First-principles data

When C14 TaCr2 (-1.2% biaxial strain in the (11-20) plane) is calculated with PET-OMAD-S (machine-learned potential), the average volume per atom is 13.3 A^3/atom. In experiments on unstrained TaCr2 (P63/mmc), the volume is 14.11 Å³/atom (diffraction). When monoclinic Ag3Cu3Sn2 (#6) is calculated with PET-OMAD-S (machine-learned potential), the average volume per atom is 16.0 A^3/atom. We ran r2SCAN on hexagonal ordered Co2Ge0.5Si0.5 (#187) and found that its average volume per atom is 10.8 A^3/atom. When W2CSi (R-3m) is calculated with PBEsol, the average volume per atom is 12.6 A^3/atom.